PBE predicts that Co2SiO4 (I-42m) has a net magnetic moment of 0.86 μB per atom. rSCAN gives the indium gallium aluminum arsenide In2GaAlAs4 (R3m) (remark: doubtful: it includes the strain energy of another functional's geometry) a formation energy of -0.43 eV per atom. PBE gives the Hg-Ag compound HgAg3 (Pm-3m) an elastic constant C44 of 32.07 GPa, a Poisson's ratio (Hill average) of 0.377, a longitudinal speed of sound in a polycrystal of 3.098 km/s, a transverse speed of sound in a polycrystal of 1.378 km/s and an elastic Debye temperature of 173.7 K. PBEsol predicts that the tantalum titanium vanadium carbide Ta2TiVC4 (C2/m) has a shortest distance from V to its first shell of neighbours of 2.129 Å and a longest distance from V to its first shell of neighbours of 2.131 Å. LDA predicts that a sheet of WMoS4 (+1.5% uniaxial strain in its plane, at right angles to a shortest lattice vector, other dimensions held) has an ionization potential of 5.99 eV. GFN1-xTB (tight binding) predicts that Ga5AlAs5P (P3m1) has a lowest optical phonon at the zone centre (negative if imaginary) of 32.54 cm⁻¹. PBEsol gives nickel monosilicide (P6_3/mmc) (NiAs-type starting geometry) a formation energy of -0.49 eV per atom. In experiments on NiSi (Pnma), the formation enthalpy is -0.442 eV/atom (298 K). r2SCAN predicts that CaAgAs (P63/mmc) has a lattice constant a of 4.460 Å, a lattice constant c of 7.796 Å, a density of 5.511 g/cm³, a mean distance to the nearest neighbour of 2.793 Å, a shortest distance from As to its first shell of neighbours of 2.575 Å and a longest distance from As to its first shell of neighbours of 2.575 Å. PBE predicts that a 2D form of SbVSe4 (+0.8% in-plane uniaxial strain perpendicular to the shortest lattice vector) has a net magnetic moment of 0.12 μB per atom. rSCAN predicts that a 2D form of W2S3Se (remark: doubtful) has an ionization potential of 6.00 eV. LDA predicts that GaScO3 (Cm) has a computed band gap of 2.76 eV. PBEsol gives the cadmium zinc selenide CdZnSe2 (P6_3mc) (biaxially strained by -1.5% in the (0001) plane) a lowest optical phonon at the zone centre (negative if imaginary) of 29.67 cm⁻¹. PBE gives Al4PAs2Sb (Pmm2) (+2.4% uniaxial strain along [100], other dimensions held) a computed smallest direct gap of 0.963 eV. PBEsol gives potassium hexafluorobismuthate (P4_2/mcm) (pressurized to 2 GPa) a volume of 16.4 Å³ per atom. When KBiF6 (P-4c2) at ambient pressure is measured, the volume is 17.33 Å³/atom (diffraction). r2SCAN gives the hafnium zirconium titanium oxide HfZr2TiO8 (Cm) (biaxially strained by -0.75% in the (010) plane) a longest distance from Ti to its first shell of neighbours of 2.024 Å and a strain normal to the (010) plane of 0.564 %. PBE+D3(BJ) predicts that W3MoSe4Te3S (Pm) (+2.25% [100]/[010] shear strain) has a mean distance to the nearest neighbour of 2.544 Å, a shortest distance from Se to its first shell of neighbours of 2.523 Å and a longest distance from Se to its first shell of neighbours of 2.557 Å.